First-principles data

Q: What does HSE06 hybrid DFT give for a (110)-oriented cubic CuNiRhZn surface (F-43m) (4.1 Å film) (remark: doubtful: it includes the strain energy of another functional's geometry)?
A: The surface energy is 1.14 J/m².

Q: What does HSE06 hybrid DFT give for a neutral hafnium-on-titanium antisite defect in trigonal HfN4TiZr2 (P3m1) (32-atom cell, from the pure elements) (remark: doubtful: it includes the strain energy of another functional's geometry)?
A: The defect formation energy is -0.44 eV.

Task: estimate the DFT (PBEsol) result for tetragonal Ge3Ir4La2Ti (P-4m2) (remark: doubtful: the average over energy may be far from the value at the Fermi level itself, and can even change the other way).
Answer: density of states within about 0.4 eV of the Fermi level 0.660 states/eV per atom

Q: What does mBEEF give for the neutral tin vacancy in monoclinic La5O12Sn2 (C2/m) (38-atom cell)?
A: The density of states within about 0.4 eV of the Fermi level is 0.883 states/eV per atom.

Task: estimate the HSEsol result for the (100) surface of Ca2CdAs2 (Cmc21) (8.6 Å film).
Answer: theoretical smallest direct gap 1.049 eV
Measurements on bulk Ca2CdAs2 (Cmc21) find a band gap of 1.0 eV (UV/vis absorption).

Q: What does HSE06 hybrid DFT give for a (110)-oriented tetragonal Co2MgNb surface (P4/mmm) (4.3 Å film) (remark: doubtful: it includes the strain energy of another functional's geometry)?
A: The surface energy is 2.02 J/m².

Task: estimate the HSE06 hybrid DFT result for a neutral gallium-on-copper antisite defect in hexagonal CaCu2Ga3 (P6/mmm) (36-atom cell).
Answer: density of states within about 0.4 eV of the Fermi level 0.202 states/eV per atom

Task: estimate the HSE06 hybrid DFT result for a (010)-oriented monoclinic Ag2HgSeSiTe3 surface (Cm) (8.8 Å film).
Answer: ionization potential 5.86 eV

Task: estimate the HSE06 hybrid DFT result for a (110)-oriented orthorhombic BaSn2Te3 surface (Pmc2_1) (4.1 Å film).
Answer: theoretical smallest direct gap 1.819 eV

Q: What does r2SCAN meta-GGA give for trigonal RhY2Zn6 (P-3m1)?
A: The lattice constant a is 5.617 Å, the lattice constant c is 5.725 Å, the density is 7.145 g/cm³, the mean distance to the nearest neighbour is 2.660 Å and the shortest distance between two atoms is 2.563 Å.

Q: What does MACE-MPA-0 (machine-learned potential) give for the neutral palladium vacancy (site 3 of 5) in tetragonal BiPd14Zr (P4/mmm) (32-atom cell, from the pure elements)?
A: The defect formation energy is 1.36 eV.

Q: What does DFT (PBEsol) give for Sr4HgPb2 (R-3m)?
A: The energy of formation is -0.59 eV per atom.

Task: estimate the DFT-LDA result for a (100)-oriented triclinic Bi2Br7Rb surface (P-1) (14.7 Å film) (remark: doubtful: it includes the strain energy of another functional's geometry).
Answer: surface energy 0.33 J/m²

Q: What does optB88-vdW give for tungsten replacing hafnium (14-fold site) in monoclinic Ge4Hf4Ni (C2/m) (1 in 12) (remark: doubtful: it includes the strain energy of another functional's geometry)?
A: The substitution energy is 2.46 eV.

Q: What does r2SCAN meta-GGA give for neutral interstitial oxygen in trigonal AgF6KSi (P312) (27-atom cell)?
A: The net spin moment of the cell is 2 μB and the largest spin moment on one atom is 1.051 μB.

Task: estimate the HSE06 hybrid DFT result for hexagonal AsB2Nb4Sn (P-6m2).
Answer: theoretical band gap 0.00 eV

Task: estimate the DFT (PBEsol) result for rhombohedral Ge3Se2Sn2Te3 (R3m).
Answer: energy of formation -0.22 eV per atom

Task: estimate the rev-vdW-DF2 result for monoclinic Hg2O4Te (P2/c) (remark: doubtful).
Answer: hole mass (harmonic mean over directions) 0.719 m_e

Q: What does WC give for Nb substituting for Ti (site 1 of 2) in Cu2Ti3O8 (C2/m) (1 in 6) (remark: not the ground state; doubtful)?
A: The theoretical widest gap near the Fermi level is 0.690 eV.

Task: estimate the DFT (PBEsol) result for tetragonal Bi2HfMgNi2 (I-42d).
Answer: lowest optical phonon at the zone centre (negative if imaginary) 73.64 cm⁻¹

Q: What does EV93 give for silicon replacing oxygen (6-fold site) in hexagonal lanthana (P-3m1) (11.1% Si)?
A: The net spin moment of the cell is 2 μB and the largest spin moment on one atom is 0.461 μB.

Task: estimate the r2SCAN meta-GGA result for a neutral Ge vacancy in ZrWGe (Pnma) (24-atom cell).
Answer: mean outward shift of the defect site's first shell of neighbours -0.057 Å and largest shift of a host atom 0.098 Å

Q: What does DFT-LDA give for monoclinic HfS8Zr3 (P2/m)?
A: The theoretical smallest direct gap is 0.917 eV.

Q: What does vdW-DF-cx give for the neutral iodine vacancy (site 2 of 3) in orthorhombic I5KNa4 (Immm) (30-atom cell, from the pure elements) (remark: doubtful: it includes the strain energy of another functional's geometry)?
A: The defect formation energy is 3.92 eV.